Calculated properties

[SOGGA] La5Ge2Sb (space group #69), neutral Sb-site vacancy (V_Sb), 32 atoms per supercell: mean density of states in a window of roughly ±0.4 eV centred on EF = 1.142 states/eV per atom
[HSE] zircon-type scandium vanadate, Re replacing Sc (Re_Sc), substituted fraction x = 1/6 (remark: doubtful): calculated largest gap near EF = 1.109 eV, calculated gap between the highest occupied and lowest unoccupied levels = 1.004 eV, net spin magnetic moment per cell = 2 μ_B, largest local spin magnetic moment μ_spin = 2.352 μ_B [lab value: undoped ScVO4 (I41/amd): optical gap = 3.49 eV (77 K, lowest band of the luminescence excitation spectrum)]
[r²SCAN] A15 Nb3Sn (space group Pm-3n), Ga substituting for Sn, 1 in 8: energy of substitution = 0.06 eV
[OFR2] anti-CdI2-type dititanium oxide (space group #164), Re replacing Ti (Re_Ti), substituted fraction x = 1/18: mean density of states in a window of roughly ±0.4 eV centred on EF = 0.449 states/eV per atom